DFT results

| Crystal | Space group | System | measured | Method | Remark | Cell volume per atom [Å3/atom] |
|---|---|---|---|---|---|---|
| MnP-type PdSi | Pnma | at 4.5 GPa | PdSi (Pnma) at ambient pressure: volume 14.65 Å³/atom (diffraction) | r2SCAN | - | 14.4 |
| cubic InAgAuCo | F-43m, cubic | - | - | PBEsol | not the ground state | 16.0 |
| tetragonal NiLa2O4 | I4/mmm, tetragonal | +3% [001] uniaxial strain | unstrained NiLa2O4 (I4/mmm): volume 13.61 Å³/atom (diffraction) | r2SCAN | not the ground state | 13.6 |
| monoclinic GaInCl6 | C2, monoclinic | - | - | PET-OMat-S+D3(BJ) (machine-learned potential) | - | 25.1 |
| Nb4W2Mo3 | P-3m1 | -0.5% biaxial strain in the (0001) plane | - | PBEsol | - | 16.2 |
| trigonal Hg5MgS2Te4 | P3m1, trigonal | - | - | r2SCAN | - | 32.0 |
| tetragonal Ti4N3 | I4/mmm, tetragonal | pressure: 7.5 GPa | - | GFN1-xTB (tight binding) | - | 10.2 |
| trigonal VLiKF6 | P312, trigonal | - | - | PBEsol | - | 13.1 |
| tetragonal RuW6Ta | P4/mmm, tetragonal | - | - | rev-vdW-DF2 | - | 15.9 |
| rhombohedral SrPbPBr | R3m, rhombohedral | +1.5% [1-100] uniaxial strain | - | r2SCAN+rVV10 | - | 31.0 |
| orthorhombic PdMnP | Pmmn, orthorhombic | spiral order, spins rotating in 90° steps | - | PBEsol | - | 12.8 |
| tetragonal TaYO4 | P-4m2, tetragonal | - | TaYO4 (P2/c): volume 12.25 Å³/atom (diffraction) | SevenNet-0 (machine-learned potential) | - | 11.6 |